Simulation summary

Bi2AuCuS4 (Pm, No. 6), -1.5% equibiaxial strain in (001) by GGA-PBEsol => mean atomic volume 22 Å^3/atom
Zr3AlC2 MAX phase by MACE-MPA-0 (machine-learned potential) => mean atomic volume 16 Å^3/atom
BiSe (P21/c, No. 14) by vdW-DF-C09 => mean atomic volume 30 Å^3/atom [experiment: BiSe (Fm-3m): volume = 26.87 Å³/atom (diffraction)]
InAl3P2As2 (I212121, No. 24) by GFN1-xTB (tight binding) => mean atomic volume 23 Å^3/atom
body-centered cubic La, at 2 GPa by r²SCAN => mean atomic volume 36 Å^3/atom [experiment: La (Fm-3m) at ambient pressure: volume = 37.03 Å³/atom (diffraction)]
BaZnSe2 (P3m1), at 0.5 GPa by GGA-PBE => mean atomic volume 34 Å^3/atom
BaPbTi2O6 (P4/mmm, No. 123), +2% equibiaxial strain in (110) by GGA-PBE => mean atomic volume 13 Å^3/atom
Ga2AlP3 (Cmc21, No. 36), Cmc21 atomic arrangement with 56% mixed pairs by GFN1-xTB (tight binding) => mean atomic volume 22 Å^3/atom
Pb2CdSn3Te6 (P4/mmm), +1% uniaxial strain along [110] by GGA-PBEsol => mean atomic volume 31 Å^3/atom
cuprite-type Ag2O (Pn-3m, No. 224) by LDA => mean atomic volume 17 Å^3/atom [experiment: volume = 17.98 Å³/atom (diffraction)]
HgPbSSe (Pmm2, No. 25) by SevenNet-0 (machine-learned potential) => mean atomic volume 33 Å^3/atom
LiAuSb (P4222, No. 93) by r²SCAN => mean atomic volume 22 Å^3/atom
Ba2AlTaO6 (P4/mmm, No. 123) by LDA => mean atomic volume 12 Å^3/atom
In2Te3 (R-3m) by PBE+D3(BJ) => mean atomic volume 30 Å^3/atom [experiment: In2Te3 (F-43m): volume = 35.18 Å³/atom (diffraction)]
Ni6CuAl (P4/mmm) by EAM (force field) => mean atomic volume 12 Å^3/atom
Y3Si6N11 (P4bm, No. 100), -1.5% equibiaxial strain in (110) by GGA-PBEsol => mean atomic volume 12 Å^3/atom
Mg3ZnSi2O8 (Pmc21, No. 26) by GGA-PBEsol => mean atomic volume 10 Å^3/atom
BaSrTi2O6 (Amm2, No. 38), at 6 GPa by rigid-ion Morse (force field) => mean atomic volume 12 Å^3/atom
β-InSe (P63/mmc, No. 194), at 1.5 GPa by PBE+D4 => mean atomic volume 28 Å^3/atom
Sn3Sb4 (P63/m) by GGA-PBE => mean atomic volume 40 Å^3/atom
zinc-blende GaAs (F-43m), at 3 GPa by GGA-PBEsol => mean atomic volume 22 Å^3/atom [experiment: GaAs (F-43m) at ambient pressure: volume = 22.59 Å³/atom (diffraction)]
InGaSe2 (R3m, No. 160), -2.4% equibiaxial strain in (0001) by SevenNet-l3i5+D3(BJ) (machine-learned potential) => mean atomic volume 26 Å^3/atom
CrTi6C4Al (P-6m2, No. 187), +1% equibiaxial strain in (0001) by GGA-PBE => mean atomic volume 13 Å^3/atom
Be2RuPt (P4/mmm, No. 123) by GGA-PBE => mean atomic volume 11 Å^3/atom
MgZnSiGeO6 (R3, No. 146), +3% equibiaxial strain in (0001) by GGA-PBE => mean atomic volume 10 Å^3/atom
WGeSi (C2/m, No. 12) by GGA-PBEsol => mean atomic volume 14 Å^3/atom
Sn5STe4 (I4/mmm, No. 139), -0.5% equibiaxial strain in (001) by GGA-PBE => mean atomic volume 31 Å^3/atom
CaAl2Ge2 (P-3m1) by PET-OMAD-S (machine-learned potential) => mean atomic volume 21 Å^3/atom [experiment: volume = 21.68 Å³/atom (293 K, diffraction)]
Ga2TeSe (P-6m2), -2.4% biaxial strain in the (0001) plane by PBE+D3(BJ) => mean atomic volume 26 Å^3/atom
2H-AlN, +1% equibiaxial strain in (10-10) by PW91 => mean atomic volume 11 Å^3/atom [experiment: unstrained AlN (P63mc): volume = 10.43 Å³/atom (diffraction)]
KYSn2O6 (Fm-3m) by SCAN => mean atomic volume 13 Å^3/atom
TaVWN3 (Amm2, No. 38), uniaxially strained by +2.4% along [001] by r²SCAN => mean atomic volume 10 Å^3/atom